Simulation summary

Crystal	Space group	Theory	Remark	Result	measured
AuCu3-type Pt3Y	-	MS2	-	formation energy -1.0 eV/atom	formation enthalpy = -347.6 kJ/mol (direct synthesis calorimetry)
YbB6 (ytterbium hexaboride)	Pm-3m, cubic	HSE06, corrected for spin-orbit coupling	-	formation energy -0.4 eV/atom	-
lawrencite (ferrous chloride)	R-3m, rhombohedral	r2SCAN0	-	formation energy -1.5 eV/atom	formation enthalpy = -342.67 kJ/mol, or -1.1838 eV/atom (298 K)
hcp lutetium	-	r2SCAN+D4	-	elastic constant C33 103 GPa; elastic constant C44 36.6 GPa; elastic constant C66 33.3 GPa	C33 = 80.86 GPa (hcp, single crystal, 300 K, adiabatic), C44 = 26.79 GPa (single crystal, ultrasonic), C66 = 29.12 GPa (hcp, single crystal, 77.2 K)
chalcopyrite zinc germanium phosphide	I-42d, tetragonal	optB86b-vdW	-	bulk modulus 78 GPa	bulk modulus = 79 GPa (energy-dispersive x-ray diffraction in a diamond anvil cell)
pyrochlore-type lanthanum zirconate	-	BEEF-vdW	-	lattice constant a 10.896 Å	a = 10.793 Å (298 K)
BaO5Sm2Zn	Pnma, orthorhombic	PBE0	4f levels left out	calculated band gap 5.3 eV	-
rock-salt rubidium chloride	Fm-3m, cubic	r2SCAN meta-GGA	-	lattice constant a 6.616 Å	a = 6.553 Å (rock-salt)